Crystal	Space group	Theory	Result	observed
Tl2TeI6	#14	r2SCAN+rVV10	lattice constant a 7.682 Å; lattice constant b 8.340 Å; lattice constant c 13.541 Å; cell angle β 123.75 degrees	a = 7.765, b = 8.174, c = 13.756 Å (X-ray powder diffraction, on the paper's own axes)
Sr2Si5N8	#31	r2SCANh	lattice constant a 5.696 Å; lattice constant b 6.822 Å; lattice constant c 9.311 Å	-